Calculated properties

r²SCAN run on Sr3BN3 (space group P4/mmm), temperature: 300 finished: c-axis κ_lat at 300 K from first-principles Boltzmann transport (r²SCAN) = 3.32 W/m·K
r²SCAN run on SnGeTe2 (space group R3m), temperature: 300 finished: c-axis κ_lat at 300 K from first-principles Boltzmann transport (r²SCAN) = 0.91 W/m·K
r2SCAN+rVV10 run on AlSb (aluminum antimonide) (space group P6_3mc), temperature: 300 finished: c-axis κ_lat at 300 K from first-principles Boltzmann transport (r²SCAN) = 39.95 W/m·K [measured: AlSb (F-43m): thermal conductivity = 56 W/(m K) (300 K)]
r²SCAN run on Al2ZnSiN4 (space group Pmn2_1), temperature: 300, grain: 20 finished: c-axis κ_lat at 300 K from first-principles Boltzmann transport (r²SCAN) = 74.45 W/m·K
r²SCAN run on PtMgO3 (space group R-3), temperature: 300 finished: c-axis κ_lat at 300 K from first-principles Boltzmann transport (r²SCAN) = 13.75 W/m·K
r2SCAN+rVV10 run on wurtzite-kesterite silver zinc tin sulfide, temperature: 300 finished: c-axis κ_lat at 300 K from first-principles Boltzmann transport (r²SCAN) = 0.69 W/m·K
r2SCAN+rVV10 run on In2TlKSe4 (space group I422), temperature: 300 finished: c-axis κ_lat at 300 K from first-principles Boltzmann transport (r²SCAN) = 1.91 W/m·K
r²SCAN run on ThMo6Se2S6 (space group P-1), temperature: 300 finished: c-axis κ_lat at 300 K from first-principles Boltzmann transport (r²SCAN) = 3.56 W/m·K
r2SCAN+rVV10 run on Be2PoTe (space group P3m1), temperature: 300 finished: c-axis κ_lat at 300 K from first-principles Boltzmann transport (r²SCAN) = 26.54 W/m·K
r2SCAN+rVV10 run on Ta2SiTe4 (space group P2_1/c), temperature: 300 finished: c-axis κ_lat at 300 K from first-principles Boltzmann transport (r²SCAN) = 18.37 W/m·K
r²SCAN run on GaO (gallium monoxide) (space group Pbca), temperature: 300 finished: c-axis κ_lat at 300 K from first-principles Boltzmann transport (r²SCAN) = 25.41 W/m·K
r²SCAN run on GeO2 (germanium dioxide) (space group I4_1/amd), temperature: 300, grain: 20 finished: c-axis κ_lat at 300 K from first-principles Boltzmann transport (r²SCAN) = 33.14 W/m·K [measured: GeO2 (P42/mnm): thermal conductivity = 52.9 W/(m K) (film, 1100 nm, along c, 300 K, time-domain thermoreflectance)]
r²SCAN run on AlGaLa2O6 (space group R-3), temperature: 300 finished: c-axis κ_lat at 300 K from first-principles Boltzmann transport (r²SCAN) = 5.51 W/m·K
r²SCAN run on LiBC (lithium borocarbide) (space group P6_3/mmc), temperature: 300 finished: c-axis κ_lat at 300 K from first-principles Boltzmann transport (r²SCAN) = 27.02 W/m·K, lattice thermal conductivity enhancement on isotopic purification at 300 K (r2SCAN) = 13.6 %
r²SCAN run on BeCdSi2P4 (space group I-4), temperature: 300 finished: c-axis κ_lat at 300 K from first-principles Boltzmann transport (r²SCAN) = 19.66 W/m·K
r2SCAN+rVV10 run on zinc-blende cadmium selenide, temperature: 300 finished: c-axis κ_lat at 300 K from first-principles Boltzmann transport (r²SCAN) = 7.07 W/m·K [measured: CdSe (hexagonal, point group 6mm, P63mc): thermal conductivity = 6.9 W/(m K) (single crystal, along c, 293 K)]